Calculated properties

We ran r2SCAN on orthorhombic Rb$_{2}$K$_{2}$Zn$_{2}$SiGe (space group Amm2, No. 38) and found that its bulk modulus B is 18 GPa.
We ran PBEsol on tetragonal Mg$_{4}$AlSn(101) surface (space group P4/mmm, No. 123) (slab thickness = 7.7 Å) (remark: doubtful) and found that its workfunction is 3.6 eV.
When monoclinic CaScCuSe$_{3}$(001) surface (space group P2$_{1}$/m, No. 11) (slab thickness = 16.9 Å) is calculated with HSE06, the computed lowest direct band-gap energy E$_{dir}$ is 1.353 eV.
We ran r2SCAN on an Ir-on-Pt substitution (site 1 of 3) in tetragonal Fe$_{2}$Co$_{3}$Pt$_{5}$ (space group P4/mmm, No. 123) (dopant: Ir, 10%) and found that its DOS within ~0.4 eV of E$_{F}$ is 0.705 states/eV per atom, its spin polarisation near the Fermi level is -53.76 %, its total spin moment m$_{s}$ of the cell is 28.96 Bohr magnetons and its largest single-site spin moment (m$_{max}$) is 3.191 Bohr magnetons.
When tetragonal TaRh(101) surface (space group P4/mmm, No. 123) (slab thickness = 13.7 Å) is calculated with r²SCAN+SOC, the surface formation energy is 2.4 J m-2.
When an In-on-Nb substitution in tetragonal NbAs (space group I4$_{1}$md, No. 109) (on 1 of 18 sublattice sites) is calculated with HSE06, the computed energy of the lowest unoccupied state relative to the highest occupied state is 0.000 eV.
When a Cd-on-Ag substitution (site 1 of 2) in monoclinic AgCrTiS$_{4}$ (space group P2/m, No. 10) (on 1 of 4 sublattice sites) is calculated with HSE06, the computed maximum gap around the Fermi energy is 0.261 eV, the computed energy of the lowest unoccupied state relative to the highest occupied state is 0.000 eV, the total spin moment m$_{s}$ of the cell is 13 Bohr magnetons and the largest single-site spin moment (m$_{max}$) is 2.942 Bohr magnetons.
When an O-on-F substitution (site 2 of 5) in monoclinic CsBC$_{2}$F$_{8}$ (space group P2$_{1}$/m, No. 11) (on 1 of 16 sublattice sites) is calculated with r2SCAN, the a-axis length is 5.990 angstrom, the cell length b is 7.496 angstrom, the lattice parameter c is 8.048 angstrom, the average distance from the impurity site to its closest neighbour is 1.231 angstrom and the relative change in volume per atom is 0.399 %.
When a W-on-Al substitution (6-fold site) in δ-Pd$_{2}$Al$_{3}$ (dopant: W, 3.7%) is calculated with HISS, the DOS within ~0.4 eV of E$_{F}$ is 0.211 states/eV per atom.
We ran r2SCAN on neutral Au on the Sc site (8-fold site) in tetragonal Sc$_{3}$Pt$_{2}$Au (space group P4/mmm, No. 123) (24-atom supercell) and found that its DOS within ~0.4 eV of E$_{F}$ is 0.521 states/eV per atom.
We ran LDA on tetragonal Mg$_{2}$Ru$_{2}$P(100) surface (space group P4/mbm, No. 127) (slab thickness = 12.0 Å) (remark: doubtful: it includes the strain energy of another functional's geometry) and found that its surface formation energy is 2.2 J m-2.
We ran r²SCAN+D3(BJ) on a Zn-on-Ga substitution (site 2 of 4) in trigonal Ga$_{4}$Te$_{3}$S (space group P-3m1, No. 164) (on 1 of 24 sublattice sites) and found that its substitution energy E$_{sub}$ is 0.7 eV.
We ran SG4 on a Sc-on-Ti substitution in hexagonal TiS (space group P-6m2, No. 187) (on 1 of 18 sublattice sites) (remark: doubtful: it includes the strain energy of another functional's geometry) and found that its substitution energy E$_{sub}$ is -0.1 eV.
We ran PET-OMAD-S+D3(BJ) (machine-learned potential) on orthorhombic CuCd$_{2}$GaSe$_{4}$ (space group Pmn2$_{1}$, No. 31) and found that its elastic Debye temperature θ$_{D}$ is 207.7 K.
We ran HSE06 on orthorhombic Ag$_{2}$S$_{3}$(100) surface (space group Fdd2, No. 43) (slab thickness = 6.0 Å) and found that its computed energy gap is 1.8 eV.
When rhombohedral Sc$_{4}$IrCoNi$_{2}$(11-20) surface (space group R-3m, No. 166) (slab thickness = 11.1 Å) is calculated with BLYP, the DOS within ~0.2 eV of E$_{F}$ is 0.623 states/eV per atom.
When rhombohedral Ge$_{2}$Bi$_{2}$STe$_{4}$ (space group R3m, No. 160) is calculated with revPBE0, the computed maximum gap around the Fermi energy is 1.455 eV and the computed energy of the lowest unoccupied state relative to the highest occupied state is 1.455 eV.
We ran HSE06 on MnP-type PtSi and found that its DOS within ~0.4 eV of E$_{F}$ is 0.185 states/eV per atom.
We ran r²SCAN+rVV10 on a neutral P interstitial in In7N2PAs4 (space group Imm2) (28-atom cell) and found that its total spin moment m$_{s}$ of the cell is 0.965 Bohr magnetons and its largest single-site spin moment (m$_{max}$) is 0.143 Bohr magnetons.
When an isolated sheet of monoclinic MgWO$_{4}$ (space group C2/c, No. 15) (2 ML) is calculated with HSE06+D3, the computed lowest direct band-gap energy E$_{dir}$ is 5.636 eV. Experimentally, bulk MgWO4 (wolframite, monoclinic, P2/c) has a band gap of 4.06 eV.
We ran r2SCAN on trigonal Ba$_{3}$Sc$_{2}$NbO$_{9}$ (space group P-3m1, No. 164) and found that its a-axis length is 5.851 angstrom and its lattice parameter c is 7.190 angstrom.
We ran MACE-MPA-0 (machine-learned potential) on AgAl7 (space group R-3m) (remark: without LO-TO splitting) and found that its highest phonon wavenumber at q = 0 (without LO–TO splitting) is 266 cm⁻¹.
We ran HSE06 on orthorhombic YTaO$_{4}$(100) surface (space group Pmn2$_{1}$, No. 31) (slab thickness = 10.6 Å) (remark: doubtful: the cells may differ in a second way, such as a distortion that only some of them made, so their differences needn't come from the stated change) and found that its surface formation energy is 0.7 J m-2.
We ran HSE06 on a B-on-C substitution in hexagonal Y$_{2}$CN$_{2}$O$_{2}$ (space group P6$_{3}$/mmc, No. 194) (on 1 of 6 sublattice sites) and found that its computed maximum gap around the Fermi energy is 4.009 eV, its computed energy of the lowest unoccupied state relative to the highest occupied state is 0.859 eV, its total spin moment m$_{s}$ of the cell is 1 Bohr magnetons and its largest single-site spin moment (m$_{max}$) is 0.331 Bohr magnetons.